orthorhombic TiCoSi (space group Pnma, No. 62), (100) facet, 12.2 Å thick film by PBE => work function 4.80 eV
SrCu2N2 (space group P2/m), (110) surface, 12.5 Å film by PBE+D4 => work function 2.89 eV
niobium metal, (001) facet, 9.8 Å thick film by PBEsol => work function 3.67 eV; vs experiment: work function = 4.02 eV (bcc, single crystal, (001) face)
orthorhombic ordered Ta0.5Nb0.5N (space group Imm2, No. 44), (100) facet, 8.7 Å thick film by PBEsol => work function 4.85 eV
rhombohedral GaSbTe3 (space group R3m, No. 160), two-dimensional structure, number of layers: 2 by PBEsol+D3(BJ) (remark: doubtful) => work function 4.80 eV
monoclinic ZrTi5N6 (space group C2/m, No. 12), (100) facet, 12.8 Å thick film by PBEsol => work function 3.06 eV
hexagonal yttrium monotelluride (space group P63/mmc, No. 194), (11-20) facet, 10.6 Å thick film by PBE => work function 3.04 eV
rhombohedral nickel trialuminide (space group R-3m, No. 166), (11-20) facet, 5.7 Å thick film by PBEsol => work function 4.33 eV
iridium, (110) facet, 4.1 Å thick film by r2SCAN+rVV10 => work function 4.83 eV; vs experiment: work function = 5.42 eV (fcc, single crystal, (110) face, field emission retarding potential)
monoclinic TiSnSSe3 (space group Pm, No. 6), two-dimensional structure, number of layers: 2 by PBE+D3(BJ) => work function 5.72 eV
trigonal ScGe2SbS5 (space group P3m1, No. 156), two-dimensional structure, number of layers: 2 by LDA (remark: doubtful) => work function 6.67 eV
cubic MgLiBi (space group F-43m, No. 216), (110) facet, 11.4 Å thick film by PBEsol => work function 3.30 eV
Mg2Ag, (001) film, about 10 Å thick, with Cd for the outermost Mg by PBE+D4 => work function 3.67 eV
monoclinic YScCl2 (space group P2/m, No. 10), two-dimensional structure, 1 layer thick by PBE+D3(BJ) => work function 4.54 eV
1T-titanium diselenide (space group P-3m1, No. 164), two-dimensional structure, number of layers: 5 by SCAN => work function 5.48 eV
MnP-type nickel germanide, (010) facet, 3.4 Å thick film by LDA => work function 5.05 eV
1T-tantalum(IV) sulfide, two-dimensional structure, number of layers: 2 by PBE+D3(BJ) => work function 5.09 eV; vs experiment: TaS2 (P-3m1): work function = 5.2 eV
hexagonal Sc2V (space group P-6m2, No. 187), (11-20) facet, 7.0 Å thick film by PBE => work function 3.09 eV
orthorhombic ZrPtGe2 (space group Pmn21, No. 31), (010) facet, 12.5 Å thick film by PBE => work function 3.78 eV
orthorhombic carbon (space group Fmmm, No. 69), two-dimensional structure, number of layers: 2 by r²SCAN (remark: doubtful) => work function 4.30 eV; vs experiment: C (graphene monolayer, P63/mmc): work function = 4.65 eV (monolayer, ultraviolet photoemission spectroscopy)
cubic TlBi (space group F-43m, No. 216), (110) facet, 12.4 Å thick film by LDA => work function 4.48 eV
tetragonal IrGa3 (space group P42/mnm, No. 136), (100) facet, 16.2 Å thick film by r²SCAN => work function 4.82 eV
rhombohedral PtTe (space group R-3m, No. 166), (11-20) facet, 6.0 Å thick film by PBEsol => work function 4.64 eV
rhombohedral HfZrNi2Sn2 (space group R3m, No. 160), (11-20) facet, 6.5 Å thick film by PBE => work function 4.25 eV
Sn5Ge5H4, sheet, with F for the outermost H by PBE => work function 6.88 eV
RuAs4 (space group P21/c), (010) surface, 5.1 Å film by r2SCAN+rVV10 => work function 4.69 eV
monoclinic W6C5 (space group C2/m, No. 12), (110) facet, 8.7 Å thick film by r²SCAN => work function 4.30 eV
TiGeSi, (010) film, about 9 Å thick (on the ordered crystal's own axes), with C for the outermost Ge by r²SCAN => work function 3.46 eV
tetragonal Ti3Pt2NiGe3 (space group I-4m2, No. 119), (100) facet, 4.1 Å thick film by PBE => work function 4.41 eV
nickel, (10-10)-oriented film, approximately 9 Å thick, with Cu on the outermost Ni sites by revPBE => work function 4.72 eV
tetragonal KNi2Se2 (space group I4/mmm, No. 139), (100) facet, 7.8 Å thick film by BLYP => work function 3.55 eV
rhombohedral GeBi2Te4 (space group R3m, No. 160), two-dimensional structure, number of layers: 2 by LDA+SOC (remark: doubtful) => work function 5.39 eV